{"formula": "In4Ga2Al2SbAs7", "sg": "#38", "xc": "DFT (PBEsol)", "ρ [g/cm^3]": 5.167, "mean nearest-neighbour (NN) spacing [Å]": 2.524, "a-axis length [Å]": 8.379, "lattice parameter b [Å]": 8.390, "c-axis lattice parameter [Å]": 11.87, "average nearest-neighbor distance around Sb (CN = 4) [Å]": 2.684}
{"formula": "(0 1 0)-oriented Nb2AsP surface", "sg": "#44", "case": "film thickness 3.4 Å", "xc": "DFT (PBE)", "electron affinity χ [eV]": 4.78}
{"formula": "Au", "sg": "Fm-3m", "case": "(111) surface, 21.6 Å film", "xc": "DFT (PBE)", "workfunction [eV]": 5.18, "measured": "work function = 5.31 eV ((111) face)"}
{"formula": "boron nitride", "sg": "#42", "case": "ultrathin sheet, 3-layer slab", "xc": "DFT-LDA", "electron affinity χ [eV]": 2.32, "measured": "BN (cubic, F-43m): electron affinity = -0.3 eV"}
{"formula": "Bi2Se", "sg": "P-3m1", "xc": "r2SCAN meta-GGA", "remark": "doubtful", "density of states N(E) averaged over approximately E_F ± 0.4 eV [states/eV per atom]": 0.408}
{"formula": "(11-20)-oriented CuPt-ordered Ga2PAs surface", "case": "film thickness 3.9 Å", "xc": "SCAN", "E_vac − E_VBM [eV]": 5.63}
{"formula": "InAlZnO4", "sg": "#160", "xc": "DFT (PBEsol)", "calculated VBM–CBM gap [eV]": 1.67}
{"formula": "rutile-type chromium dioxide", "case": "vanadium incorporated on the chromium sublattice, on 1 of 8 sublattice sites", "xc": "DFT (PBEsol)", "remark": "doubtful: the average over energy may be far from the value at the Fermi level itself, and can even change the other way", "near-E_F spin polarization [%]": 91.42}
{"formula": "Ti2HfCN2", "sg": "#5", "xc": "DFT (PBE)", "density of states N(E) averaged over approximately E_F ± 0.4 eV [states/eV per atom]": 0.357}
{"formula": "dreyerite (bismuth vanadate)", "xc": "SevenNet-0 (machine-learned potential)", "mean atomic volume [A^3/atom]": 14.9, "measured": "volume = 14.63 Å³/atom (diffraction)"}
{"formula": "titanium monosulfide", "sg": "#194", "xc": "DFT (PBE)", "density of states N(E) averaged over approximately E_F ± 0.4 eV [states/eV per atom]": 0.567}
{"formula": "ZnSnO3", "sg": "C2/m", "case": "(100) surface, 19.0 Å film", "xc": "HSE06@PBE", "calculated direct band gap [eV]": 2.259, "measured": "bulk ZnSnO3 (R-3): band gap = 3.7 eV (powder, optical absorption)"}
{"formula": "hcp Li", "sg": "P63/mmc", "xc": "DFT (PBE)", "remark": "doubtful: the k-mesh, or the interpolation on it, may be too coarse", "a-axis length [Å]": 3.034, "c-axis lattice parameter [Å]": 5.080, "mean nearest-neighbour (NN) spacing [Å]": 3.034, "minimum nearest-neighbour distance [Å]": 3.034, "measured": "a = 3.111 Å (hexagonal)"}
{"formula": "Hg2STe", "sg": "#160", "case": "iodine incorporated on the tellurium sublattice (ITe), on 1 of 7 sublattice sites", "xc": "DFT (PBE)", "substitutional energy [eV]": -0.41}
{"formula": "(1 0 0)-oriented HfZrSi2 surface", "sg": "#11", "case": "film thickness 15.9 Å", "xc": "optB88-vdW", "remark": "doubtful: it includes the strain energy of another functional's geometry", "γ_surf [J m⁻²]": 1.92}
{"formula": "rock-salt HfN", "sg": "Fm-3m", "case": "(001) surface, 20.4 Å film", "xc": "DFT (PBEsol)", "remark": "doubtful: it includes the strain energy of another functional's geometry", "γ_surf [J m⁻²]": 1.67}